Calculated properties

Cs2Ga2BrCl5 in P1, +2% biaxial strain in the (001) plane
functional: GGA-PBEsol
lowest optical phonon frequency at Γ (imaginary shown as negative): 26.54 cm-1
orientationally averaged electronic relative permittivity ε_r,∞: 2.749
mean long-wavelength refractive index: 1.658

PtSBr₂ in P2₁/m, (100)-plane biaxial strain: -1%
functional: r2SCAN+rVV10
lowest optical phonon frequency at Γ (imaginary shown as negative): 35.74 cm-1

2H-MoTe₂ in P6₃/mmc
functional: rVV10
lowest optical phonon frequency at Γ (imaginary shown as negative): 22.93 cm-1
lattice thermal conductivity at 300 K, averaged over x, y and z: 14.50 W/m-K
lattice thermal conductivity perpendicular to the c axis at 300 K: 20.47 W/m-K
directionally averaged lattice thermal conductivity at 300 K without isotope scattering: 15.39 W/m-K
measured: thermal conductivity = 19 W/(m K) (single crystal, in the basal plane, 300 K, beam-offset TDTR)

alpha-O, at 3 GPa
functional: HSE06+D3(BJ)
lowest optical phonon frequency at Γ (imaginary shown as negative): 160.8 cm-1

YInGa₂N₄ in I-4, (001)-plane biaxial strain: -2.4%
functional: r²SCAN
lowest optical phonon frequency at Γ (imaginary shown as negative): 144.6 cm-1
orientationally averaged electronic relative permittivity ε_r,∞: 6.293
mean long-wavelength refractive index: 2.509
birefringence Δn (n_e − n_o): -0.021

B₄N₂AsP in Pm, at 1.5 GPa
functional: GFN1-xTB (tight binding)
lowest optical phonon frequency at Γ (imaginary shown as negative): 171.9 cm-1

Cd3Hg2Te5 in Imm2
functional: GGA-PBEsol
lowest optical phonon frequency at Γ (imaginary shown as negative): 21.31 cm-1
lattice thermal conductivity at 300 K, averaged over x, y and z: 1.706 W/m-K
directionally averaged lattice thermal conductivity at 300 K without isotope scattering: 1.713 W/m-K

Ba₂SrMg in F-43m
functional: HSE06
lowest optical phonon frequency at Γ (imaginary shown as negative): 66.45 cm-1

Co₂PbGe₂ in P-3m1
functional: LDA
lowest optical phonon frequency at Γ (imaginary shown as negative): 18.59 cm-1

Na₆OS₂ in P-3m1
functional: GGA-PBEsol
lowest optical phonon frequency at Γ (imaginary shown as negative): -81.25 cm-1
orientationally averaged electronic relative permittivity ε_r,∞: 3.973
mean long-wavelength refractive index: 1.993
birefringence Δn (n_e − n_o): 0.009

LuHBrI in P6₃mc
functional: vdW-DF
lowest optical phonon frequency at Γ (imaginary shown as negative): 13.96 cm-1

Li4Pd4Ge in I4/mmm
functional: PET-OMat-S (machine-learned potential)
lowest optical phonon frequency at Γ (imaginary shown as negative): 84.76 cm-1

Hg₂Pd₃ in C2/m
functional: r²SCAN
lowest optical phonon frequency at Γ (imaginary shown as negative): 81.29 cm-1

Zr₃Al₃Si₂C₄ in P-3m1
functional: GGA-PBEsol
lowest optical phonon frequency at Γ (imaginary shown as negative): 21.44 cm-1

Rb2SeI4 in I4/mmm, on the lattice of K2SeI4
functional: optB88-vdW
lowest optical phonon frequency at Γ (imaginary shown as negative): 18.98 cm-1

HgSe in R3m, constrained to the CdSe lattice
functional: r²SCAN
lowest optical phonon frequency at Γ (imaginary shown as negative): 14.20 cm-1

YScGa₂N₄ in P4/mmm
functional: GGA-PBEsol
lowest optical phonon frequency at Γ (imaginary shown as negative): -197.7 cm-1

BAl₆P₆As in R3m
functional: PET-MAD-S 1.6 (machine-learned potential)
lowest optical phonon frequency at Γ (imaginary shown as negative): 52.97 cm-1

Li₃AlGa₂O₆ in C2/m
functional: GGA-PBEsol
lowest optical phonon frequency at Γ (imaginary shown as negative): 155.4 cm-1
orientationally averaged electronic relative permittivity ε_r,∞: 3.552
mean long-wavelength refractive index: 1.885

Ti₂PdNi₃Al₂ in P-4m2
functional: GGA-PBEsol
lowest optical phonon frequency at Γ (imaginary shown as negative): 67.73 cm-1

Sc₂S in P6₃mc
functional: r²SCAN
lowest optical phonon frequency at Γ (imaginary shown as negative): 63.31 cm-1

CrMn₂Ni in Fm-3m, (001)-plane biaxial strain: +2.4%
functional: PET-OMat-S (machine-learned potential)
lowest optical phonon frequency at Γ (imaginary shown as negative): 182.4 cm-1

rock-salt CaO in Fm-3m, -0.8% biaxial strain in the (111) plane
functional: r²SCAN
lowest optical phonon frequency at Γ (imaginary shown as negative): 291.6 cm-1
orientationally averaged electronic relative permittivity ε_r,∞: 3.529
mean long-wavelength refractive index: 1.879
birefringence Δn (n_e − n_o): 0.006
measured: unstrained CaO (cubic, Fm-3m): refractive index = 1.837 (293 K); unstrained CaO (rock-salt, Fm-3m): electronic permittivity = 3.3

CdMn2NAs in Cmcm
functional: GGA-PBEsol
lowest optical phonon frequency at Γ (imaginary shown as negative): 39.83 cm-1